We ran MACE-MPA-0 (machine-learned potential) on TiCo2PdSi8 (P4/mmm) and found that its elastic stiffness coefficient c44 is 73.50 GPa, its Voigt-Reuss-Hill Poisson ratio ν_VRH is 0.344, its polycrystalline longitudinal sound velocity is 6.635 km/s, its transverse acoustic velocity vT in polycrystalline form is 3.238 km/s and its Debye temperature (elastic) is 444.2 K.
When cubic ordered Hf₀.₂₅Zr₀.₇₅S₂ (P-43m) is calculated with PBE, the E_form is -1.36 eV/atom.
When orthorhombic RhGe (Pnma) (+0.8% [100] uniaxial strain) is calculated with PET-OMAD-S (machine-learned potential), the average volume per atom is 14.8 Å³ per atom. In experiments on unstrained RhGe (Pnma), the volume is 15.01 Å³/atom (diffraction).
When trigonal TiMoN₂ (P-3m1) is calculated with PBE, the avg. Fermi velocity vF is 3.589 10⁵ m/s.
We ran PBEsol on tetragonal ordered Zr₀.₅Ti₀.₅Se₂ (I-4m2) and found that its calculated band gap is 0.00 eV.
When MnZnO2 (Pmc21) (-3% biaxial strain in the (001) plane, other dimensions held) is calculated with PBE, the mean nearest-neighbour distance is 1.982 Å, the shortest O–X distance (X in the first shell) is 1.967 Å and the maximum first-shell bond length around oxygen is 2.025 Å.
We ran r²SCAN+rVV10 on CrSe2 (P63/mmc) (-2% biaxial strain in the (0001) plane) and found that its calculated band gap is 0.82 eV. When CrSe2 (1H (trigonal prismatic) monolayer, P63/mmc) is measured, the band gap is 0.75 eV (monolayer, film, nanostructure, scanning tunneling spectroscopy).
When tetragonal ordered Hf₀.₂Zr₀.₈O₂ (I4/m) (-0.75% (001) biaxial strain) is calculated with PET-OMat-S+D3(BJ) (machine-learned potential), the average volume per atom is 10.8 Å³ per atom.
We ran r2SCAN on β′-AgCd and found that its DOS near EF (about ±0.2 eV) is 0.244 states/eV per atom and its avg. Fermi velocity vF is 15.11 10⁵ m/s.
We ran r2SCAN on monoclinic Co₃Ni₂Si₁₀ (C2/m) (+4.5% [100]/[010] shear strain) and found that its DOS near EF (about ±0.4 eV) is 0.195 states/eV per atom, its ΔE vs. the undeformed cell is 4.535 meV per atom and its shearing stress (τ) is 2.700 GPa.
When tetragonal In₃PAs₂ (I-4m2) (-1.5% (001) biaxial strain) is calculated with SevenNet-l3i5 (machine-learned potential), the lowest zone-centre optic mode frequency (negative when imaginary) is 51.69 cm⁻¹.
We ran LDA on In5P2As3 (R3m) and found that its average volume per atom is 26.3 Å³ per atom.
When monoclinic LiPd₂FeO₄ (C2/m) is calculated with PBE, the a-axis lattice constant is 12.04 Å, the b lattice parameter is 2.819 Å, the lattice parameter c is 5.056 Å, the ρ is 6.618 g/cm^3, the mean nearest-neighbour distance is 1.906 Å and the angle between the a and c axes of the conventional cell is 96.74 °.
When tetragonal Pb₂CoZnS₄ (P4/mmm) (under 3 GPa) is calculated with r2SCAN, the net spin moment is 0.21 Bohr magnetons per atom.
We ran PBE on monoclinic FeCoNi (P2/m) (-1.6% [001] uniaxial strain) and found that its a-axis lattice constant is 4.374 Å, its b lattice parameter is 2.514 Å, its lattice parameter c is 6.043 Å, its ρ is 8.668 g/cm^3, its mean nearest-neighbour distance is 2.468 Å and its shortest Fe–X distance (X in the first shell) is 2.459 Å.
We ran PBEsol on Sn9Si3O16 (C222) and found that its average volume per atom is 14.3 Å³ per atom.